Simulation summary

compound & space group & case & lab value & functional & result \\
\hline
triclinic InGa$_3$O$_6$ & P$\bar{1}$ & mobile electrons & - & r2SCAN+SOC & Seebeck coefficient at 600 K (doping 1e+18 per cm³) -405 μV/K; Seebeck coefficient at 600 K (doping 1e+19 per cm³) -215 μV/K; Seebeck coefficient at 600 K (doping 1e+20 per cm³) -71 μV/K \\
Cr3BO6 & Pnma & - & volume 9.14 Å³/atom (diffraction) & r2SCAN+U & volume 9.2 Å³/atom \\